Computed values

Formula & Space group & System & experiment & Theory & Remark & Result \\
\hline
stannite Cu2CdGeSe4 & - & arsenic-for-germanium substitution (As(Ge)), 1 out of 5 & - & r²SCAN & - & unit-cell parameter a 5.779 Å; c-axis length 11.15 Å; average distance from the impurity site to the 4 nearest atoms 2.523 Å; atomic volume change ΔΩ/Ω_0 0.787 % \\
Sc-Ag compound ScAg5 & No. 123 & gold-for-silver substitution (Au(Ag)) (next to 10 Ag), 1 out of 20 & - & r2SCAN+SOC & doubtful: it includes the strain energy of another functional's geometry & substitution energy -0.2 eV \\
Co-Ni-Cu-Al compound CoNi3Cu2Al6 & No. 38 & lead-for-aluminum substitution (Pb(Al)) (next to 6 Al, 2 Cu and 6 Ni), 1 out of 12 & - & LDA & doubtful: it includes the strain energy of another functional's geometry & substitution energy 2.8 eV \\
Ta-Rh-Al compound TaRh2Al & No. 123 & (110) slab, slab thickness = 4.1 Å & - & PBEsol & - & calculated electronic band gap 0.0 eV \\
chalcopyrite CuAlTe2 & - & iridium-for-copper substitution (Ir(Cu)), 1 out of 8 & - & MS-B86bl & doubtful: it includes the strain energy of another functional's geometry & substitution energy 2.3 eV \\
Pt3PdCoNiSi6 & Pm & - & - & PBEsol & - & atomic volume 13 Å^3/atom \\
Np-Pt compound NpPt & No. 63 & (010) slab, slab thickness = 10.3 Å & - & PBEsol & - & magnetic moment 2.0 μB per atom \\
CaTiIr2Ge (calcium titanium iridium germanide) & No. 119 & - & - & r²SCAN & - & mean density of states in a window of roughly ±0.2 eV centred on E_F 0.629 states/eV per atom \\
La2CuAl6Si4 (lanthanum copper aluminum silicide) & No. 166 & (10-11) slab, slab thickness = 7.2 Å & - & r²SCAN & - & work function 3.5 eV \\
N2 Se2 Sr5 & No. 12 & - & - & HSE06 & - & minimum nearest-neighbour distance 2.481 Å \\
CaIr2SiGe & P4/nmm & (100) surface, 8.3 Å film & - & r2SCAN-L & - & work function 4.1 eV \\
Ca-Mg compound Ca5Mg & No. 189 & neutral vacancy on the calcium sublattice (V(Ca)) (next to 9 Ca and 3 Mg), in the magnesium-rich limit, using a cell of 36 atoms & - & PET-OMat-S (machine-learned potential) & - & E_f 0.8 eV \\
ZrSe2 & P-6m2 & - & ZrSe2 (P-3m1): smallest direct gap = 1.61 eV & HSE03 & - & calculated minimum direct band gap 1.528 eV \\
Ti-In compound Ti3In & No. 221 & - & - & PBEsol & - & mean density of states in a window of roughly ±0.2 eV centred on E_F 1.030 states/eV per atom \\
PrRh2Si2 (praseodymium rhodium silicide) & No. 139 & (100) slab, slab thickness = 6.1 Å & - & PBEsol+U & doubtful: it includes the strain energy of another functional's geometry & surface formation energy 2.0 J/m² \\
HfPtSi & Pnma & - & - & HSE06 & - & ΔE_f -1.3 eV atom⁻¹ \\
Mg3MnO4 & Cmmm & Ni substituting for Mn, 1 in 8 & - & HSE06 & - & calculated largest energy gap near the Fermi level 3.847 eV; calculated electronic gap between occupied and empty levels 3.847 eV; cell spin magnetic moment 3 Bohr magnetons; largest local magnetic moment (spin contribution) 4.397 Bohr magnetons \\
ordered TiAuAl0.5In0.5 & No. 38 & - & - & PBEsol & doubtful: the average over energy may be far from the value at the Fermi level itself, and can even change the other way & mean density of states in a window of roughly ±0.4 eV centred on E_F 0.870 states/eV per atom \\
La-Y-Sn compound La4YSn3 & No. 140 & - & - & HISS & - & calculated electronic band gap 0.0 eV \\
Au-In-Bi compound Au4In7Bi & No. 215 & neutral vacancy on the indium sublattice (V(In)) (site 2 of 3), 24-atom host supercell & - & SOGGA & - & mean density of states in a window of roughly ±0.4 eV centred on E_F 0.348 states/eV per atom \\
Cs2TaVCl12 (cesium tantalum vanadium chloride) & No. 10 & - & - & vdW-DF-C09 & doubtful: it relaxed to a cell whose proportions differ from the given one's by over 8% & direction-averaged hole mass m_h (harmonic mean) 1.811 m₀; highest Γ-point phonon frequency of the simulation cell 383.2 1/cm; mixing enthalpy with respect to C2/m CsVCl6 and C2/m CsTaCl6 2.412 meV per atom \\
TiPt3Se8 (titanium platinum selenide) & No. 164 & neutral titanium on the platinum site (Ti(Pt)) (site 1 of 2), 36-atom host supercell & - & HSE06+D3(BJ) & doubtful: the average over energy may be far from the value at the Fermi level itself, and can even change the other way & mean density of states in a window of roughly ±0.4 eV centred on E_F 0.144 states/eV per atom \\
VMoN2 (vanadium molybdenum nitride) & No. 187 & - & - & r²SCAN & - & ΔE_f -0.9 eV atom⁻¹ \\
Tl7InTe4 (thallium indium telluride) & No. 156 & - & - & PBEsol & - & atomic volume 33 Å^3/atom \\
Ca3NbN3 & Cmcm & neutral Ca vacancy (4-fold site), 28-atom cell & - & WC & doubtful: the moment doesn't fit the electron count, so bands are partly filled on this k-mesh & cell spin magnetic moment 0.666 Bohr magnetons; largest local magnetic moment (spin contribution) 0.114 Bohr magnetons \\
Zr-V-Co compound ZrVCo & No. 74 & - & - & r2SCAN-L & - & mean density of states in a window of roughly ±0.4 eV centred on E_F 1.092 states/eV per atom \\
Zr2S (zirconium sulfide) & No. 164 & - & - & r2SCAN+SOC & - & mean density of states in a window of roughly ±0.4 eV centred on E_F 0.431 states/eV per atom \\
Nb2Al3 & C2/m & - & - & MS1 & doubtful: it includes the strain energy of another functional's geometry & ΔE_f -0.3 eV atom⁻¹ \\
Ta-Ti-Mo compound TaTi3Mo5 & No. 8 & - & - & SCAN+rVV10 & doubtful: it includes the strain energy of another functional's geometry & mixing enthalpy with respect to Fmmm Ti4Mo5 and Fmmm Ta4Mo5 0.647 meV per atom \\
Ag-In-Sn compound Ag12In3Sn & No. 69 & - & - & r²SCAN & - & unit-cell parameter a 8.344 Å; b 8.344 Å; c-axis length 16.98 Å \\
HfRhAl & Pnma & (100) surface, 12.6 Å film & - & r²SCAN & - & ⟨d_NN⟩ 2.528 Å; geometric slab thickness excluding atomic radii 11.67 Å; minimum nearest-neighbour distance 2.452 Å \\
Sr4Zn3Ga & Pmm2 & neutral Zn vacancy (site 1 of 3), 32-atom cell, from the pure elements & - & BEEF-vdW & doubtful: it includes the strain energy of another functional's geometry & E_f 0.7 eV \\